First-principles data

orthorhombic BiCu6In (space group Pmm2) by revTPSS → calculated electronic band gap 0.00 eV
cubic Ge5N8Si (space group F-43m) by HSE06@PBE → calculated electronic band gap 3.04 eV
trigonal C2K2Pd (space group P-3m1), +2.4% uniaxial strain along [0001] by vdW-DF-cx → calculated electronic band gap 1.65 eV; vs experimental value: C2K2Pd (P-3m1): optical gap = 2.55 eV (at the absorption edge's inflection point, at an unstated temperature, by diffuse reflectance, on a powder)
trigonal SSe3W2 (space group P3m1), -0.5% uniaxial strain along [1-100] by GW (G0W0 from PBE) → calculated electronic band gap 1.19 eV